Simulation summary

GW (G0W0@r2SCAN) predicts that RhBO₃ in No. 167 (start: r²SCAN) has a calculated energy gap of 2.78 eV. HSE06 predicts that BeSiN2 in P-4m2 has a calculated energy gap of 4.71 eV. r2SCAN gives Ba2SbCl in R-3m a calculated energy gap of 1.17 eV. HSE06 gives Pb₂ScSbO₆ in No. 146 a calculated energy gap of 4.19 eV. HSE06 gives LuAlF6 in R-3 a calculated energy gap of 9.76 eV. an optimally tuned hybrid with spin-orbit coupling gives Ca₂MgGaN₃ (calcium magnesium gallium nitride) in No. 8 a calculated energy gap of 2.10 eV. HSE06 gives CaBe₂Cl₆ (calcium beryllium chloride) in No. 8 a calculated energy gap of 6.29 eV. r2SCAN gives MgSeO₄ in No. 63 a calculated energy gap of 4.03 eV. r2SCAN predicts that RaAcPtAu3 in P3m1 has a calculated energy gap of 0.00 eV. DD-r2SCANH with spin-orbit coupling gives Ba₂BiScO₅ (barium bismuth scandium oxide) in No. 107 a calculated energy gap of 4.42 eV. HSE06 gives YBr₃(ClO₂)₂ in No. 12 a calculated energy gap of 2.74 eV. HSE06+D3 gives LaIn₂I₅ (lanthanum indium iodide) in No. 38 a calculated energy gap of 1.19 eV. r2SCAN+rVV10 gives ordered K₀.₅Li₀.₅O in No. 194 a calculated energy gap of 2.13 eV. r2SCAN+rVV10 predicts that Pb2O(IO3)2 in Pc has a calculated energy gap of 2.92 eV. HSE06 predicts that TaRuP in F-43m has a calculated energy gap of 1.24 eV. HSE06 predicts that WOBr₃ in No. 12 has a calculated energy gap of 1.01 eV. r2SCAN gives Li₄CrO₅ (lithium chromium oxide) in No. 15 a calculated energy gap of 1.46 eV. r2SCAN gives Y4MgCo6Ge6 in Im-3m a calculated energy gap of 0.00 eV. HSE06 gives TlC₂O₂ in No. 12 a calculated energy gap of 2.77 eV. HSE06+D3 gives CaMgSbBr in No. 164 a calculated energy gap of 2.12 eV. rev-vdW-DF2 gives NH4In2I3 in Amm2 a calculated energy gap of 1.50 eV. When SrZnSnS4 (orthorhombic, Fdd2) is measured, the band gap is 2.83 eV. DD-RSH-CAM with spin-orbit coupling gives SrZnSnS₄ (strontium zinc tin sulfide) in No. 40 a calculated energy gap of 4.02 eV. HSE06 predicts that Y₂WO₆ (yttrium tungsten oxide) in No. 19 has a calculated energy gap of 4.83 eV. HSE06 gives Tl3HgBr5 in P4/mmm a calculated energy gap of 2.28 eV. r2SCAN predicts that hexagonal LuSi₂ has a calculated energy gap of 0.00 eV. r2SCAN predicts that intermetallic KPd₃Bi₄ in No. 164 has a calculated energy gap of 0.00 eV. HSE06 gives RbNaB2Cl8 in R-3m a calculated energy gap of 6.95 eV. r2SCAN predicts that beta-Ni3Sb in Fm-3m has a calculated energy gap of 0.00 eV. As measured, BeGeN2 (Pmc21) has a band gap of 4.9 eV (powder, diffuse reflectance). DD-r2SCANH with spin-orbit coupling gives BeGeN₂ in No. 26 a calculated energy gap of 5.50 eV. r2SCAN+rVV10 predicts that Na₂SrSnSe₄ (sodium strontium tin selenide) in No. 42 has a calculated energy gap of 1.99 eV. r2SCAN gives Ba₃Ag₂Ge₂Te in No. 166 a calculated energy gap of 0.00 eV. r2SCAN gives Hf₂NiBeSi₂ (hafnium nickel beryllium silicide) in No. 187 a calculated energy gap of 0.00 eV.